DFT results

[DFT (PBEsol)] Na2In2GeS6 (Cc), uniaxially strained by +0.8% along [001]: lattice parameter a = 12.03 Å, b = 7.894 Å, cell length c = 12.37 Å, mass density = 3.231 g/cm^3, nearest-neighbor distance averaged over all atoms = 2.407 Å, distance from germanium to the closest atom in its first coordination shell = 2.217 Å [measured: Na2In2GeS6 (Cc): a = 12.165, b = 7.821, c = 12.236 Å (single crystal, 293 K, single-crystal X-ray diffraction, on the paper's own axes); unstrained Na2In2GeS6 (monoclinic, Cc): density = 3.255 g/cm³ (from X-ray cell)]
[DFT-LDA] YPd3B (Pm-3m): density of states N(E) averaged over approximately E_F ± 0.2 eV = 0.615 states/eV per atom
[AM05] Ga3P2Sb (P3m1): mean atomic volume = 23.3 A^3/atom
[PET-OMAD-S (machine-learned potential)] Sn3Sb4 (I-43d), under 20 GPa pressure: mean atomic volume = 22.0 A^3/atom
[PET-OMat-S (machine-learned potential)] ordered RuGe0.5Si0.5 (P21), +0.5% equibiaxial strain in (001): lowest zone-center optical phonon frequency (negative if imaginary) = 122.0 cm^-1
[r2SCAN meta-GGA] ErNiBi (F-43m), on the lattice of ScNiBi (remark: doubtful): density of states N(E) averaged over approximately E_F ± 0.2 eV = 0.365 states/eV per atom, spin polarization P close to the Fermi level = -81.79 %
[WC+SOC] CoPtSi4 (P4/mmm): calculated energy gap = 0.00 eV
[GW (G0W0@PBE)] WZ aluminum arsenide: calculated E_g (direct) = 2.453 eV [measured: AlAs (zincblende, F-43m): smallest direct gap = 3.14 eV (300 K, transmission)]
[WC] Li2MgPb (P63/mmc) (remark: without LO-TO splitting): highest-frequency Γ mode without LO–TO splitting = 351 cm^-1
[DFT (PBE)] YScTa2O8 (P2) (remark: doubtful: it includes the strain energy of another functional's geometry): enthalpy of formation = -3.19 eV/atom
[PBE+D3] Cs2Au4CdS4 (Ibam) (remark: doubtful: it includes the strain energy of another functional's geometry): enthalpy of formation = -0.66 eV/atom
[DFT (PBEsol)] orthorhombic zinc silicon nitride (Pna21), uniaxially strained by +1.5% along [100]: calculated E_g (direct) = 3.615 eV
[HSE06@PBE] Li2TaNbO6 (C2/m): calculated energy gap = 5.76 eV
[AM05] copper: density of states N(E) averaged over approximately E_F ± 0.2 eV = 0.309 states/eV per atom, average v_F = 10.72 10⁵ m/s
[DFT (PBEsol)] GaAl2Sb3 (P3m1), +0.8% equibiaxial strain in (10-10): lowest zone-center optical phonon frequency (negative if imaginary) = 43.02 cm^-1
[DFT-LDA] spinel MgNi2O4: magnetic moment per atom = 0.28 μB/atom